Calculated properties

r2SCAN+rVV10 run on Na₂AgI₄ [Cm] finished: crystallographic density D_x = 4.55 g/cm³, E_hull (compound itself excluded from the hull) = 25 meV atom⁻¹, atomization energy per atom = 2.50 eV atom⁻¹
DFT-PBE run on Hf3Ga2 [P4/mbm] finished: ΔE_f = -0.4 eV atom⁻¹
DFT-HSE06 run on Hg3AsSe4Br [P63mc] finished: calculated energy gap = 1.9 eV [observed: band gap = 2.1 eV (optical absorption)]
DFT-PBE run on WC-type MoN [P-6m2] finished: atomic volume = 10 Å3/atom [observed: MoN (P63mc): volume = 10.01 Å³/atom (diffraction)]
DFT-PBE run on W3B [Pnma] finished: net spin moment = 0.0 μB/atom
DFT-HSE06 run on Na₃SbS₄ [I-42m] finished: atomic volume = 29 Å3/atom [observed: Na3SbS4 (P-421c): volume = 23.39 Å³/atom (diffraction)]
DFT-HSE06 run on BaS₂ [C2/c] finished: calculated energy gap = 2.7 eV [observed: BaS2 (C2/c): band gap = 2.72 eV (nanostructure, diffuse reflectance)]
DFT-r2SCAN run on BaHg₂Bi₂ [P-3m1] finished: net spin moment = 0.0 μB/atom
DFT-HSE06 run on LiPS₃ [C2/m] finished: calculated energy gap = 2.9 eV
DFT-r2SCAN run on K2Zr2O5 [C2/c] finished: crystallographic density D_x = 4.08 g/cm³, E_hull (compound itself excluded from the hull) = 20 meV atom⁻¹, atomization energy per atom = 6.09 eV atom⁻¹ [observed: K2Zr2O5 (β, Pnna): density = 4.08 g/cm³ (single crystal, X-ray density)]
DFT-r2SCAN run on Li₃TlHg₂Te₄ [R3m] finished: ΔE_f = -0.7 eV atom⁻¹
DFT-r2SCAN run on Cs2NbSbO6 [C2/m] finished: G = 25 GPa, Young's modulus E = 66 GPa
DFT-r2SCAN run on Sc₄CF₆ [P4₂/nmc] finished: net spin moment = 0.0 μB/atom
DFT-r2SCAN run on WNiSi [Cmcm], no spin finished: crystallographic density D_x = 12.36 g/cm³, atomization energy per atom = 6.18 eV atom⁻¹, DOS(E_F) = 0.42 per eV per atom
r2SCAN+U run on spinel Co₂SiO₄ finished: G = 90 GPa, Young's modulus E = 236 GPa [observed: Co2SiO4 (olivine, Pnma): shear modulus = 62 GPa (single crystal, 298 K, Hill average of single-crystal constants, resonance)]
DFT-r2SCAN run on Mn₅PdSn₂ [P4/mmm] finished: ΔE_f = -0.2 eV atom⁻¹
r2SCANh run on LiLuMo2O8 [I-4] finished: calculated energy gap = 4.3 eV [observed: LiLuMo2O8 (scheelite-type, I41/a): band gap = 3.58 eV]
r2SCAN+U run on CoMn₂F₆ [P4₂/mnm] finished: calculated direct gap E_g^dir = 3.56 eV
DFT-r2SCAN run on GdLuSc2Al4 [P4/mmm] finished: net spin moment = 0.9 μB/atom
DFT-r2SCAN run on K₂TlRhF₆ [R3] finished: net spin moment = 0.0 μB/atom
DFT-PBE run on Mg5Ga2 [Ibam] finished: atomic volume = 21 Å3/atom [observed: volume = 20.68 Å³/atom (diffraction)]
DFT-r2SCAN run on BaIr₂B₂ [I4/mmm] finished: net spin moment = 0.0 μB/atom
DFT-PBE run on Sr₅Gd₂Se₄S₄ [Cmmm] finished: atomic volume = 29 Å3/atom
PBEsol+DMFT at 600 K with U = 4.2 eV, paramagnetic run on SrLaTiO₄ [C2/m], u: 4.2, double counting: following, kelvin: 600 finished: energy gap from paramagnetic DMFT = 0.0 eV, DMFT mass enhancement 1/Z = 2.0, coefficient of the T-linear electronic heat capacity per formula unit in DMFT = 22.9 mJ/(mol K²), DMFT long-time local moment along one axis in the paramagnetic state, maximum over sites = 0.5 μB, largest DMFT instantaneous on-site magnetic moment (z component) = 1.36 μB